Simulation summary

formula	symmetry	system	method	remark	computed energy gap [eV]	experimental value
rubidium zinc gallium fluoride Rb3Zn4GaF12	I4mm	-	HSE06 hybrid DFT	-	5.5	-
titanium osmium silicide Ti3Os4Si	Im-3m	-	r2SCAN meta-GGA	-	0.0	-
CaZn2N2	P-3m1	-	r2SCAN meta-GGA	-	1.1	band gap 1.9 eV (crystalline CaZn2N2, powder, 300 K, optical absorption)
cesium neodymium selenide CsNdSe2	P6_3/mmc	-	HSE06 hybrid DFT	4f levels left out	2.6	-
Bi2O3	Ia-3	-	HSE06 hybrid DFT	-	2.7	Bi2O3 (phase not stated): band gap 2.8 eV (n-type electrode)
BaLu2Hf4S12	P-1	-	r²SCAN+rVV10	-	1.9	-
W3SeF16	P1	-	DD-RSH-CAM with spin-orbit coupling	-	4.0	-
AgPt2SeS2	C2/m	-	G0W0 with spin-orbit coupling	-	0.4	-
wurtzite MgSe	-	-	DD-RSH-CAM with spin-orbit coupling	-	4.5	MgSe (zincblende, F-43m): band gap 4.0 eV
Tl2GeO3	C2/c	-	HSEsol	-	2.4	-
Ca3BiBO3	P6_3/mmc	-	r2SCAN meta-GGA	-	2.4	-
CrBO3	R-3c	-	r2SCAN meta-GGA	-	2.5	-
ordered Rb2Ba0.5Sr0.5ThO4	C2/m	-	HSE06 hybrid DFT	-	4.3	-
LaBS3	Pna2_1	-	HSE06 hybrid DFT	-	3.5	band gap 3.18 eV
Li5Sr3CuSi3O12	P2_1	-	r2SCAN meta-GGA	-	2.8	-
cesium tantalum sulfide CsTaS3	P2_1	-	HSE06 hybrid DFT	-	1.2	-
Ag2SiO3	Cmc2_1	-	HSE06+D3	-	1.8	-
HfMo3O8	P3m1	-	HSE06 hybrid DFT	-	1.9	-
Mg8MoCd7Sn16As32	P-4	-	r²SCAN+rVV10	-	0.1	-
TiInB	Cm	-	r2SCAN meta-GGA	-	0.0	-
LiGdAg15In15Se16S16	P2	-	r²SCAN+rVV10	-	0.8	-
Sb2O5	C2/c	without spin polarization	r2SCAN meta-GGA	-	1.4	Sb2O5 (phase not stated): band gap 3.0 eV (anodic passive film on the metal)
copper gallium hafnium sulfide CuGaHfS4	P4_122	-	HSE06 hybrid DFT	-	1.4	-
CuZnGaO2(SO4)	Cc	-	HSE06 hybrid DFT	-	3.0	-